DFT results

- CsCl-type SnTe, at 2 GPa: WC volume 26.8 Å³/atom [measured: SnTe (Fm-3m) at ambient pressure: volume 31.45 Å³/atom (diffraction)]
- Cs2NaYbI6 (Fm-3m): HSE06 hybrid DFT electron effective mass 0.90 m_e
- Mo2SSe3 (P-1): rev-vdW-DF2 volume 20.4 Å³/atom
- tetragonal Zr2GeAsTe2 (P-4m2, No. 115): MS-PBEl reflectance at 589 nm 51.37 %, refractive index at 589 nm 4.181, extinction coefficient at 589 nm 2.747, refractive index at 193 nm 1.277, extinction coefficient at 193 nm 2.659